First-principles data

## MoSeTe in P-6m2
PET-OMat-S+D3(BJ) (machine-learned potential) results
average volume per atom: 22 Å³/atom

## BeTeO4 in I-4
GGA-PBEsol results
average volume per atom: 15 Å³/atom

## hexagonal WO3 in P6/mmm, at 10 GPa
SevenNet-0 (machine-learned potential) results
average volume per atom: 15 Å³/atom
experiment: WO3 (P6/mmm) at ambient pressure: volume 14.99 Å³/atom (diffraction)

## SnSiO4 in Cmmm, (001)-plane biaxial strain: -0.5%
LDA results
average volume per atom: 10 Å³/atom

## VCo4Ni3Si4 in Pm
GGA-PBE results
average volume per atom: 11 Å³/atom

## W3ReS4Se4 in P3m1
PBE+D3(BJ) results
average volume per atom: 18 Å³/atom

## MgCaZnO3 in P3m1
MACE-MPA-0 (machine-learned potential) results
average volume per atom: 14 Å³/atom

## copper indium oxide (CuInO2) in P4mm, under 16 GPa
PBE+D3(BJ) results
average volume per atom: 11 Å³/atom
experiment: CuInO2 (R-3m) at ambient pressure: volume 13.60 Å³/atom (diffraction)

## PtNiSi in Pm
MACE-MPA-0 (machine-learned potential) results
average volume per atom: 13 Å³/atom

## InB4N4P in R3m
LDA results
average volume per atom: 8 Å³/atom

## In4PAs3 in Amm2
LDA results
average volume per atom: 27 Å³/atom

## Si3CSn2 in P3m1, (0001)-plane biaxial strain: +3%
PET-OMat-S (machine-learned potential) results
average volume per atom: 22 Å³/atom

## Ti2TaNb3N6 in Cm, (100)-plane biaxial strain: -1.2%
GGA-PBE results
average volume per atom: 10 Å³/atom

## InAl5Sb6 in C222, +2.4% uniaxial strain along [100]
GGA-PBEsol results
average volume per atom: 30 Å³/atom

## GeSiO4 in Cmmm
PBE+D3 results
average volume per atom: 9 Å³/atom

## MgPb4SSe4 in I4mm, (110)-plane biaxial strain: +1.6%
GGA-PBE results
average volume per atom: 29 Å³/atom

## tantalum pentoxide (Ta2O5) in I4/mmm
LDA results
average volume per atom: 18 Å³/atom
experiment: Ta2O5 (Pmmm): volume 12.73 Å³/atom (diffraction)

## NiTi in P21/m, -4.5% biaxial strain in the (010) plane
r²SCAN results
average volume per atom: 13 Å³/atom
experiment: unstrained NiTi (P21/m): volume 13.64 Å³/atom (diffraction)

## InGaO3 in R3c, -0.8% uniaxial strain along [11-20]
SevenNet-l3i5 (machine-learned potential) results
average volume per atom: 11 Å³/atom
experiment: unstrained InGaO3 (P63/mmc): volume 11.42 Å³/atom (diffraction)

## CsPbBr2Cl in P4/mmm, (110)-plane biaxial strain: +2%
AM05 results
average volume per atom: 40 Å³/atom

## Ga3AlO6 in R3, (0001)-plane biaxial strain: -3%
MACE-MPA-0 (machine-learned potential) results
average volume per atom: 9 Å³/atom

## NiAs-type chromium monotelluride
r²SCAN results
average volume per atom: 24 Å³/atom
experiment: volume 21.31 Å³/atom (diffraction)

## PbFe2SnO6 in R3
PET-OMat-S (machine-learned potential) results
average volume per atom: 13 Å³/atom

## AlB7P8 in Imm2, under 1.5 GPa
PBE+D3(BJ) results
average volume per atom: 15 Å³/atom